First-principles data

1. BaNiC2 (space group P4/mmm): GGA-PBEsol formation energy per atom 0.0 eV atom⁻¹
2. Al$_{2}$FeNi (space group P4/mmm): r²SCAN formation energy per atom -0.5 eV atom⁻¹ [expt.: AlFe0.5Ni0.5 (alloy, Pm-3m): formation enthalpy -89 kJ/mol (high-temperature direct synthesis calorimetry)]
3. Hf$_{2}$O$_{6}$Si (space group C2/c): r²SCAN formation energy per atom -3.5 eV atom⁻¹
4. AlCCrMn (space group Pmma): r²SCAN formation energy per atom -0.1 eV atom⁻¹
5. Al$_{2}$HfS$_{5}$ (space group R3m): r2SCAN+rVV10 formation energy per atom -1.4 eV atom⁻¹
6. Be4NiO5 (space group Pmn21): r2SCAN+U formation energy per atom -2.6 eV atom⁻¹
7. Ag$_{4}$O$_{5}$Ru (space group P-1): r²SCAN formation energy per atom -0.5 eV atom⁻¹
8. Fe$_{8}$NbScZr$_{2}$ (space group R3m): r2SCAN+rVV10 formation energy per atom -0.2 eV atom⁻¹
9. GeIn$_{2}$NiO$_{6}$ (space group P1): r2SCAN+U formation energy per atom -1.8 eV atom⁻¹
10. NiIr2O5 (space group Cmcm): r2SCAN+U formation energy per atom -0.8 eV atom⁻¹
11. Nb$_{2}$O$_{5}$Ru (space group P-1): r²SCAN formation energy per atom -2.4 eV atom⁻¹
12. Cr$_{2}$H$_{5}$Mn$_{3}$ (space group P-3m1): r²SCAN formation energy per atom 0.0 eV atom⁻¹